When Ni$_{3}$GeSi$_{2}$ (P2$_{1}$/m, #11) is calculated with hybrid DFT (HSE06), the density of states within about 0.4 eV of the Fermi energy is 0.235 states/eV per atom.
When SiSn (P4322) is calculated with DFT (PBEsol), the volume per atom is 26.6 Å3/atom.
When TlHfS2F (P21/m) is calculated with hybrid DFT (HSE06), the calculated band-gap energy is 2.22 eV.
We ran HISS on neutral Cd$_{Te}$ in Cd$_{3}$S$_{2}$Te (P6$_{3}$mc, #186) (48-atom cell) (remark: doubtful: the moment doesn't fit the electron count, so bands are partly filled on this k-mesh) and found that its net magnetic moment of the simulation cell (spin only) is 1.5 μ_B and its maximum local spin moment is 0.142 μ_B.
When Zn$_{8}$Mg$_{2}$Se$_{8}$TeS (C2, #5) is calculated with PET-OMAD-S (machine-learned potential), the bulk modulus is 58 GPa.
When HgCd2SSeTe (C2) is calculated with MS2 (remark: doubtful: the gap is so narrow that the bands may be inverted), the harmonic average of the effective mass of holes over crystal directions is 0.102 m_e.
When B$_{C}$ in antiperovskite AlY$_{3}$C (1 in 8) is calculated with hybrid DFT (HSE06), the calculated E$_{LUMO}$ − E$_{HOMO}$ is 0.000 eV.
When fluorite-type platinum dialuminide (Fm-3m, #225) is calculated with optB88-vdW, the density of states within about 0.4 eV of the Fermi energy is 0.386 states/eV per atom.
We ran DFT (r2SCAN) on the (110) surface of SrMg2Y (P4/mmm) (5.6 Å film) and found that its density of states within about 0.2 eV of the Fermi energy is 0.925 states/eV per atom.
We ran BEEF-vdW on ZnNi$_{6}$Mo (P4/mmm, #123) and found that its volume per atom is 11.8 Å3/atom.
We ran DFT (PBEsol) on a (001) film of Ni8Ga2Sb (about 11 Å thick (on the ordered crystal's own axes)) and found that its unit cell dimension a is 3.667 Å, its unit cell dimension b is 12.82 Å, its average nearest-neighbor distance is 2.428 Å and its z$_{max}$ − z$_{min}$ of the atomic positions is 10.08 Å.
When Fe$_{2}$CuMn$_{3}$Ge$_{6}$ (C2/m, #12) is calculated with PET-OMat-S (machine-learned potential), the bulk modulus is 127 GPa.
When neutral Rh$_{Y}$ in Ga$_{6}$RhY$_{2}$ (P-3, #147) (27-atom cell, from the pure elements) is calculated with MACE-MPA-0 (machine-learned potential), the ΔE$_{f}$ is 1.97 eV.
We ran DFT (PBEsol) on Sb$_{Se}$ (site 3 of 3) in barium triselenide (BaSe$_{3}$) (Pc, #7) (1 in 24) and found that its calculated largest energy gap near the Fermi level is 0.430 eV and its calculated E$_{LUMO}$ − E$_{HOMO}$ is 0.000 eV. Experiment gives undoped BaSe3 (P-421m) a band gap of 1.6 eV (powder, optical absorption edge).
When a neutral Mg vacancy in MgLaPd2Zn (I-4m2) (25-atom cell, from the pure elements) is calculated with hybrid DFT (HSE06) (remark: doubtful: it includes the strain energy of another functional's geometry), the ΔE$_{f}$ is 1.46 eV.
When SrCa5S6 (C2/m) is calculated with r²SCAN+D3(BJ)-ATM (remark: doubtful), the electron effective mass m* is 0.42 m_e.
When La$_{Ti}$ in dititanium carbide (Ti$_{2}$C) (Fd-3m, #227) (1 in 32) is calculated with r²SCAN+SOC, the density of states within about 0.4 eV of the Fermi energy is 0.521 states/eV per atom.
We ran DFT (r2SCAN) on Al$_{2}$Ga$_{2}$Mn$_{3}$ (C2/m, #12) and found that its volume per atom is 13.9 Å3/atom.
When the In$_{8}$Ag (100) surface (I4/mmm, #139) (9.8 Å film) is calculated with DFT (LDA), the calculated band-gap energy is 0.00 eV.
When vanadium(III) oxyfluoride (VOF) (P4$_{1}$2$_{1}$2, #92) is calculated with PBEsol+DMFT, the max. long-lived d moment (PM state) is 1.975 μ_B and the maximum instantaneous local moment of a d shell is 2.151 μ_B.
When the IrCaO$_{4}$ (010) surface (P2$_{1}$/c, #14) (10.3 Å film) is calculated with DFT (PBEsol) (remark: doubtful: the cell isn't fully relaxed), the density of states within about 0.2 eV of the Fermi energy is 0.607 states/eV per atom, the near-E$_{F}$ spin polarization is 3.43 % and the maximum local spin moment is 0.408 μ_B.
We ran BLYP on Mo$_{Mn}$ (site 1 of 2) in Mn$_{2}$W (P6$_{3}$/mmc, #194) (1 in 24) and found that its density of states within about 0.4 eV of the Fermi energy is 1.287 states/eV per atom.
When neutral V$_{Sb}$ (site 5 of 5) in Ga$_{5}$InAsSb$_{5}$ (P3m1, #156) (36-atom cell, from the pure elements) is calculated with TM (remark: doubtful: it includes the strain energy of another functional's geometry), the ΔE$_{f}$ is 1.47 eV.
When neutral V$_{Al}$ (site 2 of 10) in Al$_{5}$Ag (P3m1, #156) (48-atom cell) is calculated with DFT (r2SCAN), the average outward displacement of the defect's nearest neighbors is -0.041 Å and the maximum host-atom displacement is 0.181 Å.